Within HSE06+D3(BJ), VTi2Se6 (space group R-3) (on the lattice of SnTi2Se6) is found to have a calculated E<sub>gap</sub> of 0.00 eV.

Al2CO (space group I-42d) (-1% uniaxial strain along [100]) was studied in hybrid DFT (HSE06), where its calculated E<sub>gap</sub> equals 2.85 eV.

Within DD-r2SCANH, MgCd<sub>2</sub>S<sub>3</sub> (space group Immm, #71) (sheared by +4.5% between the [010] and [001] axes) is found to have a calculated E<sub>gap</sub> of 1.88 eV.

Within hybrid DFT (HSE06), manganese monotelluride (space group Cmc2<sub>1</sub>, #36) (+1.2% (100) biaxial strain) is found to have a calculated E<sub>gap</sub> of 2.84 eV. Measurements on unstrained MnTe (hexagonal, P63/mmc) find an optical gap of 1.25 eV (300 K, optical absorption and reflection).

Within HSE06+D3(BJ), ordered ZrSe<sub>0.75</sub>S<sub>1.25</sub> (space group Cm, #8) is found to have a calculated E<sub>gap</sub> of 0.93 eV.

Zn5Se2Te3 (space group I-4m2) was studied in Hartree-Fock, where its calculated E<sub>gap</sub> equals 8.11 eV.

Within r2SCAN+D4, Hg3CdSe2Te2 (space group R3m) is found to have a calculated E<sub>gap</sub> of 0.00 eV.

Within hybrid DFT (HSE06), wurtzite aluminium nitride (space group P6<sub>3</sub>mc, #186) (under uniaxial strain of +1% in the [0001] direction, other dimensions fixed) is found to have a calculated E<sub>gap</sub> of 5.58 eV. In experiments on unstrained AlN (adamantine, P63mc), the band gap is 6.2 eV (300 K).

HfZrNb<sub>2</sub>Si<sub>2</sub> (space group I4mm, #107) was studied in DFT-LDA, where its calculated E<sub>gap</sub> equals 0.00 eV.

yttrium hypocarbide electride (space group R-3m, #166) (+1.6% (0001) biaxial strain) was studied in DFT (PBEsol), where its calculated E<sub>gap</sub> equals 0.00 eV. Measurements on unstrained Y2C (R-3m) find a band gap of 0 eV (metallic, no gap).

Within DFT (PBEsol), MgZrCu (space group P4/nmm) (on the lattice of MgZrAg) is found to have a calculated E<sub>gap</sub> of 0.00 eV.

Li<sub>4</sub>BaP<sub>2</sub> (space group R-3m, #166) was studied in WC, where its calculated E<sub>gap</sub> equals 0.65 eV.

ordered AlP<sub>0.5</sub>As<sub>0.5</sub> (space group P3m1, #156) (-2.4% (0001) biaxial strain) was studied in r2SCANh, where its calculated E<sub>gap</sub> equals 2.39 eV.

ordered Cd<sub>0.75</sub>Zn<sub>0.25</sub>Se (space group Amm2, #38) was studied in WC, where its calculated E<sub>gap</sub> equals 0.67 eV.

Sr3In4O9 (space group R32) was studied in DFT (r2SCAN), where its calculated E<sub>gap</sub> equals 2.20 eV.

cobalt cyanamide (space group P6<sub>3</sub>/mmc, #194) (-3% biaxial (0001) strain at constant perpendicular cell length) was studied in optB86b-vdW, where its calculated E<sub>gap</sub> equals 0.00 eV.

germanium(II) sulfide (space group P3m1, #156) was studied in SCAN+rVV10, where its calculated E<sub>gap</sub> equals 0.66 eV. As measured, GeS (orthorhombic) has a band gap of 1.6 eV (indirect).

Within hybrid DFT (HSE06), ditantalum pentoxide (space group C2/m, #12) (-2% (100) biaxial strain) is found to have a calculated E<sub>gap</sub> of 4.22 eV. In experiments on unstrained Ta2O5 (Amm2), the band gap is 4.0 eV (powder, diffuse reflectance).

YHfNO<sub>2</sub> (space group I2<sub>1</sub>2<sub>1</sub>2<sub>1</sub>, #24) was studied in LAK, where its calculated E<sub>gap</sub> equals 3.17 eV.

Within GW (G0W0 from PBE), Rb<sub>2</sub>InBiBrCl<sub>5</sub> (space group P1, #1) is found to have a calculated E<sub>gap</sub> of 3.64 eV.

hafnium(IV) sulfide (space group R-3m, #166) (under 1 GPa pressure) was studied in DD-r2SCANH, where its calculated E<sub>gap</sub> equals 1.86 eV. In experiments on HfS2 (hexagonal) at ambient pressure, the band gap is 2.0 eV (indirect).

Within hybrid DFT (HSE06), LaInSeS (space group Pm, #6) (in the unit cell of LaAlSeS) is found to have a calculated E<sub>gap</sub> of 0.45 eV.

Within HISS, Ti<sub>2</sub>Ni<sub>3</sub>Al (space group P4/mmm, #123) is found to have a calculated E<sub>gap</sub> of 0.00 eV.

Ni<sub>2</sub>AuGa (space group Fm-3m, #225) was studied in DFT-LDA, where its calculated E<sub>gap</sub> equals 0.00 eV.

LaAlO3 (space group R-3) was studied in B3PW91, where its calculated E<sub>gap</sub> equals 6.05 eV. In experiments on LaAlO3 (amorphous), the band gap is 5.6 eV.

ordered MgSe<sub>0.5</sub>Te<sub>0.5</sub> (space group P3m1, #156) (-1.5% (0001) biaxial strain) was studied in QSGW, where its calculated E<sub>gap</sub> equals 3.66 eV.

Within hybrid DFT (HSE06), Be<sub>2</sub>Hg<sub>2</sub>STe<sub>3</sub> (space group Pmm2, #25) (-2% (001) biaxial strain) is found to have a calculated E<sub>gap</sub> of 0.87 eV.

LaLu<sub>3</sub>N<sub>2</sub>Se<sub>2</sub>F<sub>2</sub> (space group Cm, #8) (-0.5% (010) biaxial strain) was studied in DD-r2SCANH+SOC, where its calculated E<sub>gap</sub> equals 3.04 eV.

Within DFT (PBEsol), LaZnPN (space group R3m, #160) is found to have a calculated E<sub>gap</sub> of 0.00 eV.

NbPdZn2 (space group P4/mmm) was studied in WC, where its calculated E<sub>gap</sub> equals 0.00 eV.

Within DD-PBE0, ZrSe2 (space group R-3m) is found to have a calculated E<sub>gap</sub> of 0.85 eV. When ZrSe2 (P-3m1) is measured, the band gap is 1.18 eV.

Ca<sub>2</sub>PF (space group Pmmn, #59) was studied in DD-PBE0, where its calculated E<sub>gap</sub> equals 2.20 eV.